Rb2Cd2Be3F12 (P213): calculated and measured properties

Volume
- calculated, r²SCAN: 14.79 Å³/atom
- experiment: 14.74 Å³/atom (diffraction)